Computed values

MoSeTe (space group R3m) was studied in DFT-r2SCAN, where its hole mass (harmonic mean over directions) equals 0.966 m_e.
Within DFT-PBE, Cu2InSb (space group Pmma) is found to have a theoretical band gap of 0.00 eV.
PbPS3 (space group P21/c, #14) was studied in mBJ, where its hole mass (harmonic mean over directions) equals 1.015 m_e.
Hf4SSe7 (space group Cm, #8) was studied in PBE+D3(BJ), where its shortest distance from Se to its first shell of neighbours equals 2.663 Å and its longest distance from Se to its first shell of neighbours equals 2.682 Å.
Within DFT-PBE, Rb4VS4 (space group P-43m, #215) (-1% biaxial strain in the (110) plane) is found to have a density of 2.901 g/cm³, a mean distance to the nearest neighbour of 2.727 Å, a shortest distance from V to its first shell of neighbours of 2.248 Å, a longest distance from V to its first shell of neighbours of 2.248 Å and a strain normal to the (110) plane of 0.864 %.
Within GLLB-SC, WMo3S6Se2 (space group Pm) (+1% uniaxial strain along [010]) (remark: doubtful) is found to have a mean electron mass of 0.67 electron masses.
Within WC, Co3NiSi4 (space group R3, #146) (-1% biaxial strain in the (0001) plane) is found to have a density of states within about 0.2 eV of the Fermi level of 0.393 states/eV per atom.
Within r2SCAN+D3(BJ), WMo3Se3Te5 (space group Pm, #6) (-1.5% biaxial strain in the (001) plane) is found to have a longest distance from Mo to its first shell of neighbours of 2.862 Å and a strain normal to the (001) plane of 1.466 %.
A free-standing 2D crystal of hafnium diselenide (+2.4% uniaxial strain in its plane, at right angles to a shortest lattice vector) was studied in DFT (LDA), where its ionization potential equals 5.59 eV.
Within DFT (LDA), WRuSi4 (space group C2/m, #12) is found to have a density of states within about 0.2 eV of the Fermi level of 0.336 states/eV per atom.
Within GFN1-xTB (tight binding), CuAu-ordered GaAlAs2 (space group P-4m2) (-1% uniaxial strain along [001]) (remark: without LO-TO splitting) is found to have a top optical phonon of 328 cm⁻¹.
Within WC, sulfur (space group Pbam, #55) (+2% uniaxial strain along [001]) is found to have a density of states within about 0.2 eV of the Fermi level of 0.503 states/eV per atom and a mean Fermi velocity of 7.155 10⁵ m/s.
TaNbV2O10 (space group Amm2) was studied in PW91, where its energy of formation equals -2.53 eV per atom.
As measured, GaS (P63/mmc) has a highest zone-centre phonon of 359.9 cm⁻¹ (β, 298 K, A1g mode, Raman). β-gallium(II) sulfide (space group P63/mmc, #194) was studied in PET-MAD-S 1.6+D3(BJ) (machine-learned potential) (remark: without LO-TO splitting), where its top optical phonon equals 366 cm⁻¹.
Cr2MoO9 (space group P-3m1, #164) (on the lattice of W2MoO9) was studied in DFT-PBE, where its net moment equals 0.05 μB per atom.
Within DFT-PBE, aluminum sulfide (space group R-3c, #167) (+1% biaxial strain in the (0001) plane) is found to have a lowest optical phonon at the zone centre (negative if imaginary) of 162.6 cm⁻¹.
Within DFT-PBE, AlInGa2O6 (space group P-3m1, #164) (-0.75% biaxial strain in the (10-10) plane) is found to have a mean electron mass of 0.24 electron masses.
Within DFT-PBE, a free-standing 2D crystal of MoZrTaS6 is found to have a work function of 5.49 eV.
Within DFT-PBE, InGaAl2O6 (space group Cm, #8) (-1.5% biaxial strain in the (100) plane) is found to have a longest distance from O to its first shell of neighbours of 2.218 Å and a strain normal to the (100) plane of 1.770 %.
TaNbN2 (space group Pmm2, #25) was studied in revPBE, where its volume equals 11.1 Å³ per atom.
Experimentally, Ta2O5 (Pmmm) has a volume of 12.73 Å³/atom (diffraction). Within DFT-PBE, Ta2O5 (space group Pbam) is found to have a volume of 17.8 Å³ per atom.
HfNF (space group F-43m, #216) (-1.2% uniaxial strain along [111]) was studied in DFT-HSE06, where its theoretical band gap equals 5.39 eV.
Cu2InAlO4 (space group P-3m1) was studied in DFT-r2SCAN, where its energy of formation equals -1.73 eV per atom.
Within DFT-r2SCAN, SnSi4C5 (space group I-4m2, #119) (+1.5% biaxial strain in the (100) plane, other dimensions held) is found to have a theoretical band gap of 1.34 eV.